Calculated properties

Within DFT (PBEsol), K3SeO4F (I4/mcm) is found to have a computed largest gap near EF of 4.086 eV and a computed occupied-unoccupied gap of 4.086 eV. Li substituting for In in wurtzite InAs (P63mc) (1 in 18) was studied in HSE06 hybrid DFT, where its computed largest gap near EF equals 0.521 eV and its computed occupied-unoccupied gap equals 0.000 eV. In the lab, InAs (wurtzite, P63mc) shows a band gap of 0.44 eV (nanostructure, 300 K, polarized photocurrent spectroscopy). The point defect v_Al^0 in Al2SnO5 (Cmcm) (48 atoms per supercell) was studied in r2SCAN+rVV10 (remark: doubtful), where its computed largest gap near EF equals 2.409 eV and its computed occupied-unoccupied gap equals 0.815 eV. Within HSE06 hybrid DFT, the point defect C_P (site 1 of 5) in ordered In0.125Ga0.875P0.625As0.375 (Pm) (1 in every 10 substituted) is found to have a computed largest gap near EF of 1.355 eV and a computed occupied-unoccupied gap of 0.000 eV. The point defect v_F^0 (site 1 of 6) in BaRh2F12 (P-1) (30 atoms per supercell) was studied in HSE06+D3(BJ) (remark: doubtful), where its computed largest gap near EF equals 1.335 eV. The point defect Cd_Ga (4-fold site) in ordered Mg0.5Zn0.5Ga2O4 (C2/m) (1 in every 8 substituted) was studied in HSE06 hybrid DFT, where its computed largest gap near EF equals 2.234 eV, its computed occupied-unoccupied gap equals 0.535 eV, its total spin moment per cell equals 1 μB and its max. atomic spin moment ms equals 0.321 μB. Measurements on undoped Mg0.5Zn0.5Ga2O4 (alloy, spinel, Fd-3m) find a band gap of 4.75 eV (single crystal). Within DFT (PBEsol), a neutral Ga vacancy in GaAlSe3 (R3c) (30-atom cell) is found to have a computed largest gap near EF of 0.226 eV and a computed occupied-unoccupied gap of 0.000 eV. Within HSE06 hybrid DFT, Cu2Al2S3Se (C2) is found to have a computed largest gap near EF of 2.867 eV and a computed occupied-unoccupied gap of 2.867 eV. Cs4RbCuSb2 (R-3m) was studied in DFT (PBEsol), where its computed largest gap near EF equals 0.683 eV and its computed occupied-unoccupied gap equals 0.683 eV. Within HSE06 hybrid DFT, the point defect Ru_Hf in hafnon (HfSiO4) (1 in every 8 substituted) (remark: doubtful) is found to have a computed largest gap near EF of 2.688 eV. In the lab, undoped HfSiO4 (amorphous) shows a band gap of 6.0 eV. Within DFT (PBEsol), a neutral K-on-Au antisite in K5AuBi2 (R-3m) (32-atom cell) (remark: doubtful) is found to have a computed largest gap near EF of 0.281 eV and a computed occupied-unoccupied gap of 0.281 eV. cubic spinel CdIn2O4 was studied in HSE06 hybrid DFT, where its computed largest gap near EF equals 2.542 eV and its computed occupied-unoccupied gap equals 2.542 eV.